DFT results

Within r2SCAN-L, Ti2Ag (space group I4/mmm) is found to have a cell volume per atom of 17.2 Å^3/atom.
C15 LuAl2 was studied in rVV10, where its cell volume per atom equals 19.2 Å^3/atom.
scheelite-type barium molybdate was studied in optB86b-vdW, where its cell volume per atom equals 16.6 Å^3/atom. As measured, it has a volume of 16.67 Å³/atom (298 K, diffraction).
Within RPBE, KAg11V4O16 (space group Pbca) (remark: it relaxed far from the starting structure) is found to have a cell volume per atom of 20.0 Å^3/atom.
ScSI (space group Pmmn) was studied in PBEsol, where its cell volume per atom equals 29.4 Å^3/atom.
tricalcium tungstate (space group P21/c) was studied in PBE, where its cell volume per atom equals 13.2 Å^3/atom. In experiments on it, the volume is 12.91 Å³/atom (diffraction).
Within LDA, YSAG (yttrium scandium aluminum garnet) is found to have a cell volume per atom of 11.3 Å^3/atom. When Y3Sc2Al3O12 (Ia-3d) is measured, the volume is 11.55 Å³/atom (diffraction).
Within RPBE, Cs2Hg3I8 (space group Cm) (remark: it relaxed far from the starting structure) is found to have a cell volume per atom of 63.0 Å^3/atom. Measurements on Cs2Hg3I8 (Cm) find a volume of 45.23 Å³/atom (294 K, diffraction).
Within BLYP, chalcopyrite silver aluminum sulfide is found to have a cell volume per atom of 22.8 Å^3/atom. Measurements on it find a volume of 20.80 Å³/atom (diffraction).
titanium oxybromide (space group Pmmn) was studied in revPBE, where its cell volume per atom equals 24.8 Å^3/atom. Experiment gives it a volume of 18.77 Å³/atom (diffraction).
BaAg2SnS4 (space group I222) was studied in PBEsol, where its cell volume per atom equals 24.3 Å^3/atom. Experiment gives BaAg2SnS4 (I222) a volume of 24.78 Å³/atom (diffraction).
Within LAK, tin thiohypodiphosphate (space group Pc) (remark: it relaxed far from the starting structure) is found to have a cell volume per atom of 25.9 Å^3/atom. As measured, it has a volume of 22.86 Å³/atom (diffraction).
Within r2SCAN0, rocksalt barium telluride is found to have a cell volume per atom of 43.8 Å^3/atom. As measured, it has a volume of 42.62 Å³/atom (diffraction).
beryllium (space group P63/mmc) was studied in r2SCAN-L, where its cell volume per atom equals 7.8 Å^3/atom. Measurements on it find a volume of 8.11 Å³/atom (diffraction).
V5Ge3 (space group I4/mcm) was studied in RPBE, where its cell volume per atom equals 14.2 Å^3/atom. Experiment gives V5Ge3 (P63/mcm) a volume of 14.23 Å³/atom (diffraction).
Within HSEsol, osmium tetroxide (space group C2/c) is found to have a cell volume per atom of 17.6 Å^3/atom. Experimentally, OsO4 (C2) has a volume of 16.43 Å³/atom (diffraction).